Calculated properties

- BaCu3O4 (space group Cmmm), +3% biaxial strain in the (010) plane, other dimensions held: PBEsol+D3(BJ) magnetization M 0.1 μB per atom
- K2MoOBr5 (space group I4mm): mBEEF magnetization M 0.1 μB per atom
- Co$_{2}$FePd$_{5}$ (space group No. 139): DFT-HSE06 magnetization M 1.2 μB per atom
- Pb$_{2}$Fe$_{2}$OS$_{2}$F$_{2}$ (space group No. 139): HISS magnetization M 0.9 μB per atom
- Cs2CoClF5 (space group I4mm): DFT-r2SCAN (remark: doubtful: the run may have ended in a false, metastable or unconverged electronic or spin state) magnetization M 0.6 μB per atom
- L10 CoPt (space group P4/mmm), +2% uniaxial strain along [001], other dimensions held: DFT-PBEsol magnetization M 1.1 μB per atom [measured: unstrained CoPt (P4/mmm): net moment = 1.2 μB/atom]
- ZrMn$_{2}$As$_{2}$ (space group No. 139): MS-PBEl magnetization M 1.2 μB per atom
- FrMnBr$_{3}$ (space group No. 194): DFT-r2SCAN (remark: not the ground state) magnetization M 1.0 μB per atom
- WFe2Ni (space group P4/mmm), at 5 GPa: AM05 magnetization M 0.4 μB per atom
- Mn4HgSeTe4 (space group I-4): PBEsol+SOC (remark: not the ground state) magnetization M 2.0 μB per atom
- Ni$_{2}$PtMn (space group No. 123): optB88-vdW magnetization M 1.2 μB per atom
- Ba2CuNiO4 (space group C2/m), -3% biaxial strain in the (001) plane: DFT-PBEsol magnetization M 0.1 μB per atom
- MnNi$_{7}$ (space group No. 225), -2.25% biaxial strain in the (001) plane, other dimensions held: DFT-PBEsol magnetization M 0.9 μB per atom
- Ba2LaRuO6 (space group P-1), at 16 GPa: DFT-r2SCAN (remark: not the ground state) magnetization M 0.3 μB per atom
- Rh$_{2}$CoNi (space group No. 12): DFT (LDA) magnetization M 0.7 μB per atom
- Co$_{5}$Al$_{4}$Ge (space group No. 123): DFT-r2SCAN magnetization M 0.2 μB per atom
- MnCoNi4 (space group Pmm2), at 20 GPa: DFT-r2SCAN magnetization M 1.3 μB per atom
- RhNi$_{2}$Ag$_{3}$ (space group No. 123): DFT-r2SCAN magnetization M 0.3 μB per atom
- B2 TiCo, +2.25% shear strain between [001] and [110]: DFT-HSE06 magnetization M 0.5 μB per atom
- NbNiGe (space group No. 216), on the lattice of NbNiSn: TM magnetization M 0.0 μB per atom
- ScRhFeCd (space group No. 216): r2SCAN+rVV10 magnetization M 0.6 μB per atom
- CoIrF6 (space group R-3, rhombohedral), 3 GPa: DFT-PBEsol magnetization M 0.5 μB per atom
- Y$_{2}$MnRe$_{3}$Al$_{4}$C$_{2}$ (space group No. 69), on the lattice of Y2MnFe3Al4C2: r2SCAN+rVV10 magnetization M 0.1 μB per atom
- VSeCl (space group No. 12): TM magnetization M 0.5 μB per atom
- Fe$_{2}$Pt$_{2}$Al (space group No. 12): optB86b-vdW magnetization M 1.1 μB per atom
- inverse Heusler Mn2NiGa (space group F-43m): r2SCAN+rVV10 magnetization M 2.2 μB per atom
- Mn$_{2}$C (space group No. 58): r2SCAN+rVV10 magnetization M 1.7 μB per atom
- CrGa$_{2}$S$_{4}$ (space group No. 164), +1.5% biaxial strain in the (0001) plane: DFT (LDA) magnetization M 0.5 μB per atom
- Ni3In (space group P63/mmc), +1.5% biaxial strain in the (11-20) plane: DFT-r2SCAN magnetization M 0.2 μB per atom
- Pt$_{2}$CoIn (space group No. 123), on the lattice of Pt2AuIn: MS1 magnetization M 0.5 μB per atom
- Cu2InMnSe4 (copper indium manganese selenide) (space group I-42m, No. 121): DFT-PBEsol magnetization M 0.5 μB per atom
- MnWV$_{4}$ (space group No. 216): DFT-PBEsol magnetization M 0.3 μB per atom